Q: What does PET-OMAD-S (machine-learned potential) give for half-Heusler NiTiGe?
A: The average volume per atom is 14.6 Å3/atom.

Q: What does DFT-PBEsol give for Cu5Ca (P6/mmm)?
A: The average volume per atom is 14.5 Å3/atom.

Q: What does PET-MAD-S 1.6 (machine-learned potential) give for B3 AlAs (uniaxial [001] strain of -1%)?
A: The average volume per atom is 22.8 Å3/atom.
As measured, unstrained AlAs (F-43m) has a volume of 22.67 Å³/atom (diffraction).

Task: estimate the DFT-PBEsol result for NiHfSi (F-43m).
Answer: average volume per atom 15.6 Å3/atom

Task: estimate the Vashishta (force field) result for 2H-SiC (P63mc) (pressure: 3 GPa).
Answer: average volume per atom 10.0 Å3/atom
When SiC (P63mc) at ambient pressure is measured, the volume is 10.34 Å³/atom (diffraction).

Q: What does RPBE give for tetragonal CaC2 (pressure: 10 GPa)?
A: The average volume per atom is 14.5 Å3/atom.
Experimentally, CaC2 (P-1) at ambient pressure has a volume of 16.32 Å³/atom (diffraction).

Task: estimate the PET-OMat-S+D3(BJ) (machine-learned potential) result for hexagonal ZnS (ε_biax = -1% in the (11-20) plane).
Answer: average volume per atom 19.3 Å3/atom
When unstrained ZnS (P63mc) is measured, the volume is 19.81 Å³/atom (diffraction).

Q: What does DFT-PBEsol give for antifluorite Li2Te (Fm-3m) (+1.2% uniaxial strain along [111])?
A: The average volume per atom is 22.5 Å3/atom.
Measurements on unstrained Li2Te (Fm-3m) find a volume of 22.93 Å³/atom (diffraction).

Q: What does DFT (LDA) give for MoVC (I-4m2)?
A: The average volume per atom is 11.4 Å3/atom.

Task: estimate the PET-OMAD-S (machine-learned potential) result for rock-salt TaC (Fm-3m) (ε_biax = -0.8% in the (001) plane).
Answer: average volume per atom 10.8 Å3/atom
As measured, unstrained TaC (Fm-3m) has a volume of 11.04 Å³/atom (diffraction).

Q: What does DFT-PBEsol give for hcp Sc (P63/mmc) (pressure: 2 GPa)?
A: The average volume per atom is 22.9 Å3/atom.
Experimentally, Sc (P63/mmc) at ambient pressure has a volume of 24.81 Å³/atom (diffraction).

Task: estimate the DFT-PBEsol result for rock-salt InP.
Answer: average volume per atom 20.3 Å3/atom
Experimentally, InP (F-43m) has a volume of 25.27 Å³/atom (diffraction).

Task: estimate the DFT-PBE result for AlSb (F-43m) (+1.5% uniaxial strain along [001]).
Answer: average volume per atom 30.6 Å3/atom
Experimentally, unstrained AlSb (F-43m) has a volume of 28.86 Å³/atom (diffraction).

Task: estimate the DFT-r2SCAN result for B2NP (P-4m2) (-1% uniaxial strain along [001]).
Answer: average volume per atom 8.7 Å3/atom

Q: What does vdW-DF2 give for tetragonal BaO2 (ε_biax = -2.4% in the (001) plane)?
A: The average volume per atom is 17.6 Å3/atom.
Experiment gives unstrained BaO2 (I4/mmm) a volume of 16.52 Å³/atom (diffraction).

Q: What does RPBE give for TiRuAgAl (I-4m2)?
A: The average volume per atom is 15.7 Å3/atom.

Task: estimate the vdW-DF2 result for Na (Im-3m) (ε_biax = -0.5% in the (110) plane).
Answer: average volume per atom 35.4 Å3/atom
In experiments on unstrained Na (Im-3m), the volume is 37.98 Å³/atom (78 K, diffraction).

Q: What does DFT-PBEsol give for ε-TiH2 (I4/mmm)?
A: The average volume per atom is 7.0 Å3/atom.
In the lab, it shows a volume of 7.25 Å³/atom (diffraction).

Q: What does TPSS give for ordered Sn0.25Si0.75 (R3m)?
A: The average volume per atom is 23.8 Å3/atom.

Q: What does SevenNet-0 (machine-learned potential) give for In2Li3 (R-3m)?
A: The average volume per atom is 19.1 Å3/atom.
As measured, it has a volume of 19.18 Å³/atom (diffraction).

Q: What does Stillinger-Weber (force field) give for ordered CdSe0.25Te0.75 (P-4m2)?
A: The average volume per atom is 32.3 Å3/atom.

Q: What does DFT-PBEsol give for TiNb2C3 (Immm)?
A: The average volume per atom is 10.7 Å3/atom.

Q: What does DFT-PBEsol give for BaRh2 (Fd-3m)?
A: The average volume per atom is 19.5 Å3/atom.

Task: estimate the DFT-PBEsol result for rock-salt CaS (ε_biax = +0.8% in the (111) plane).
Answer: average volume per atom 22.7 Å3/atom
In experiments on unstrained CaS (Fm-3m), the volume is 23.03 Å³/atom (diffraction).